Calculated properties

V2WO8 in Cmm2 by DFT (PBEsol) -> average volume per atom 12.7 Å^3/atom
Sr2Ru4CuSb3 in P-4m2, No. 115 by SevenNet-l3i5 (machine-learned potential) -> average volume per atom 21.3 Å^3/atom
Cd2Ge3 in C2/m, No. 12 by HSE12s -> average volume per atom 21.1 Å^3/atom
ZrIr7 in Fm-3m, No. 225 by GFN1-xTB (tight binding) -> average volume per atom 16.4 Å^3/atom
stannite Cu2ZnGeSe4 in I-42m, No. 121, +1.5% biaxial strain in the (110) plane by DFT (PBEsol) -> average volume per atom 21.8 Å^3/atom; vs observed: unstrained Cu2ZnGeSe4 (I-42m): volume = 21.73 Å³/atom (diffraction)
LiIrS2 in P-3m1 by DFT-LDA -> average volume per atom 15.1 Å^3/atom
hexagonal SrNiO3 in P63/mmc, No. 194, -1.5% uniaxial strain along [1-100] by HSE06 hybrid DFT -> average volume per atom 11.8 Å^3/atom
Si in Ia-3, No. 206, -3% uniaxial strain along [110] by spline MEAM (force field) -> average volume per atom 17.0 Å^3/atom; vs observed: unstrained Si (Ia-3): volume = 18.26 Å³/atom (diffraction)
In4AlPAs4 in Cm, No. 8, +2% biaxial strain in the (001) plane by DFT (PBEsol) -> average volume per atom 27.0 Å^3/atom
LaTa2Sn2 in I4/mmm, No. 139 by rMS-RPBEl -> average volume per atom 23.7 Å^3/atom
NbIr in Pmma, No. 51 by rVV10 -> average volume per atom 16.7 Å^3/atom; vs observed: NbIr (P4/mmm): volume = 15.67 Å³/atom (diffraction)
CuAsN2 in C2, No. 5 by r2SCAN meta-GGA -> average volume per atom 11.6 Å^3/atom
Ti4TaC5 in I4/m, No. 87 by HSEsol+SOC -> average volume per atom 10.0 Å^3/atom
Y6C2N in C2/m, No. 12 by DFT (PBEsol) -> average volume per atom 21.5 Å^3/atom
CuIrSnSe4 in Imma by MACE-MPA-0 (machine-learned potential) -> average volume per atom 22.2 Å^3/atom
CN in Pnnm, No. 58, at 16 GPa by DFT (PBEsol) -> average volume per atom 5.9 Å^3/atom